C3H7ClN6 (C2/m): calculated and measured properties

Volume. Calculations give 9.48 Å³/atom with r2SCAN+rVV10. Measurements give 9.81 Å³/atom (diffraction).